the potassium sodium sulfide K2NaS3 (space group Amm2) was studied in derived from HSE06 under pressure (with r2SCAN+rVV10's cells and pressures), where its magnitude of the derivative of the HSE06 energy gap with respect to ln V equals 0.57 eV.
Within DFT-r2SCAN, lithium orthotantalate (space group I-42m) is found to have a ρ_calc of 4.84 g/cm³, an energy relative to competing phases of 72 meV per atom and a cohesion energy of 5.63 eV per atom.
Within r2SCAN+U, BaNi2(AsO4)2 (space group R-3) is found to have a calculated minimum direct band gap of 3.88 eV.
Within r2SCAN+rVV10, CaCrSiS4 (space group I-4) is found to have a calculated E_gap of 1.44 eV.
Experiment gives LaTaO4 (Cmc21) a volume of 13.70 Å³/atom (diffraction). Within DFT-PBE, lanthanum tantalate (space group C2/c) is found to have a V/N of 14.1 Å3/atom.
the Cs-Mg-Bi compound CsMgBi (space group P4/nmm) was studied in r2SCAN+rVV10, where its calculated E_gap equals 1.00 eV.
Ba4P2S (space group I-42d) was studied in DFT-HSE06, where its calculated minimum direct band gap equals 1.91 eV.
Li2FeO4 (space group Pmn21) was studied in r2SCAN+U, where its ρ_calc equals 2.55 g/cm³ and its energy relative to competing phases equals 220 meV per atom.
BaSi5PN9 (space group P1) was studied in DFT-r2SCAN, where its V/N equals 11.7 Å3/atom.
Within r2SCAN+rVV10, the sodium cadmium tin selenide Na2CdSnSe4 (space group I-4) is found to have a magnetic moment per atom of 0.00 μB per atom.
Within r2SCAN+U, the yttrium magnesium vanadium oxide Y2MgVO6 (space group P2_1/c) is found to have a ρ_calc of 5.22 g/cm³ and an energy relative to competing phases of 7 meV per atom.
FeBr2F (space group C2/c) was studied in r2SCAN+U+rVV10, where its magnetic moment per atom equals 0.00 μB per atom.
In experiments on KAuTe (P63/mmc), the volume is 30.36 Å³/atom (diffraction). Within rev-vdW-DF2, the potassium gold telluride KAuTe (space group P6_3/mmc) is found to have a V/N of 31.0 Å3/atom.
Within DFT-r2SCAN, the scandium tantalum nitride Sc4Ta3N5 (space group P-3m1) is found to have a magnetic moment per atom of 0.00 μB per atom.
the copper tantalum selenide CuTa3Se6 (space group Cmc2_1) was studied in DFT-r2SCAN, where its ΔHf equals -0.84 eV per atom.
Within the learned potential PET-OMATPES, the uranium beryllium silicide U4BeSi3 (space group Pmm2) is found to have a ΔE_MLIP (lowest alternative structure found minus the crystal, each at its MLIP-relaxed geometry) of -18 meV per atom.
the calcium zinc oxide CaZnO2 (space group I4_1/amd) was studied in DFT-HSE06, where its V/N equals 11.8 Å3/atom.
Within DFT-HSE06, the potassium sodium copper oxide KNaCu2O4 (space group P2/m) is found to have a calculated minimum direct band gap of 2.75 eV.
Within r2SCAN+rVV10, potassium hydrogen carbonate (space group P-1) is found to have a ρ_calc of 2.28 g/cm³ and a cohesion energy of 4.92 eV per atom.
Within DFT-PBE, KCoS2 (space group R-3m) is found to have a magnetic moment per atom of 0.00 μB per atom.
Within DFT-HSE06, the sodium copper hafnium selenide NaCuHf2Se5 (space group Cmcm) is found to have a calculated E_gap of 1.31 eV.
Within r2SCAN+rVV10, stibioclaudetite (SbAsO3) (space group P21/c) is found to have a ΔHf of -1.39 eV per atom.
the europium beryllium zinc silicide Eu2BeZnSi2 (space group Pmmn) was studied in DFT-r2SCAN, where its incompressibility equals 63 GPa.
Within r2SCAN+rVV10, Zr2Br3Cl (space group Pm) is found to have a V/N of 24.6 Å3/atom.